Task: estimate the r²SCAN result for K2VO2(PO4) (Cc).
Answer: atomic volume 16.6 Å3/atom
As measured, K2VO2(PO4) (P21/c) has a volume of 16.20 Å³/atom (296 K, diffraction).

Task: estimate the r2SCAN+rVV10 result for Li2BaI4 (P4/nbm).
Answer: atomic volume 36.6 Å3/atom

Q: What does PBEsol give for LaOs2B2 (Fddd)?
A: The atomic volume is 15.1 Å3/atom.

Task: estimate the r2SCAN+rVV10 result for HgCd2Br4Cl2 (R-3m).
Answer: atomic volume 27.6 Å3/atom

Q: What does r²SCAN give for CsAlSiO4 (F-43m)?
A: The atomic volume is 16.8 Å3/atom.
In experiments on CsAlSiO4 (Pna21), the volume is 16.22 Å³/atom (diffraction).

Task: estimate the HSE06+D3 result for ScOCl (P4/nmm).
Answer: atomic volume 15.4 Å3/atom

Task: estimate the r²SCAN result for Ra2ZnMoO6 (Fm-3m).
Answer: atomic volume 13.9 Å3/atom

Task: estimate the r2SCAN+rVV10 result for β-ThSi2.
Answer: atomic volume 20.3 Å3/atom
When ThSi2 (P6/mmm) is measured, the volume is 20.38 Å³/atom (diffraction).

Q: What does r²SCAN give for Sr4CdRe2O12 (R-3)?
A: The atomic volume is 13.3 Å3/atom.

Task: estimate the r2SCAN+rVV10 result for HgIn2S4 (P21/m).
Answer: atomic volume 24.6 Å3/atom
As measured, HgIn2S4 (Fd-3m) has a volume of 22.57 Å³/atom (diffraction).

Q: What does r2SCAN+rVV10 give for TlAsS3 (Immm)?
A: The atomic volume is 25.3 Å3/atom.

Q: What does PBEsol give for BaPr4Ni5 (Cmcm)?
A: The atomic volume is 23.6 Å3/atom.

Task: estimate the r²SCAN result for Ruddlesden-Popper SrLa2Al2O7.
Answer: atomic volume 12.1 Å3/atom

Task: estimate the r2SCAN+rVV10 result for LiGaO2 (Pmc21).
Answer: atomic volume 10.5 Å3/atom
Experiment gives LiGaO2 (Pna21) a volume of 10.75 Å³/atom (diffraction).

Q: What does r²SCAN give for Na2(NO3)I (P2/c)?
A: The atomic volume is 18.6 Å3/atom.

Task: estimate the r²SCAN result for LaTi3SnBi3 (Fmmm).
Answer: atomic volume 24.4 Å3/atom

Task: estimate the r²SCAN result for Tb5Ni2Te2 (Cmcm).
Answer: atomic volume 26.6 Å3/atom

Task: estimate the r2SCAN+D4 result for BN (P3112).
Answer: atomic volume 9.0 Å3/atom
In the lab, BN (F-43m) shows a volume of 5.91 Å³/atom (diffraction).

Q: What does PBE give for ThMn2Si2 (I4/mmm)?
A: The atomic volume is 16.5 Å3/atom.
Experimentally, ThMn2Si2 (I4/mmm) has a volume of 16.97 Å³/atom (diffraction).

Q: What does r2SCAN+U give for LaMn2O6 (P-31m)?
A: The atomic volume is 12.2 Å3/atom.

Q: What does r²SCAN give for Nd2Rh2CuGe3 (Amm2)?
A: The atomic volume is 19.0 Å3/atom.

Task: estimate the r²SCAN result for LuOsGe (I4/mmm).
Answer: atomic volume 18.9 Å3/atom

Task: estimate the r²SCAN result for MgNiF6 (R-3).
Answer: atomic volume 11.0 Å3/atom

Task: estimate the r²SCAN result for Ni2SbTe (P-6m2).
Answer: atomic volume 17.7 Å3/atom

Q: What does r²SCAN give for Na2ThF6 (P321)?
A: The atomic volume is 13.0 Å3/atom.

Task: estimate the r²SCAN result for LiSbO3 (R-3).
Answer: atomic volume 11.3 Å3/atom
Measurements on LiSbO3 (Pnna) find a volume of 10.78 Å³/atom (diffraction).

Q: What does r²SCAN give for SrNi3Zn2 (P6/mmm)?
A: The atomic volume is 15.3 Å3/atom.

Q: What does r²SCAN give for LiZn5SiP9 (Pnma)?
A: The atomic volume is 18.3 Å3/atom.

Task: estimate the r2SCAN+rVV10 result for LiZn2GaO4 (I-4).
Answer: atomic volume 11.1 Å3/atom

Q: What does r²SCAN give for CaCu5-type SrCu5 (P6/mmm)?
A: The atomic volume is 15.7 Å3/atom.
When SrCu5 (P6/mmm) is measured, the volume is 16.21 Å³/atom (diffraction).

Q: What does r²SCAN give for Ac2MgO4 (Cmce)?
A: The atomic volume is 14.7 Å3/atom.

Q: What does r2SCAN+rVV10 give for Sn2Bi4TeSe (R3m)?
A: The atomic volume is 32.7 Å3/atom.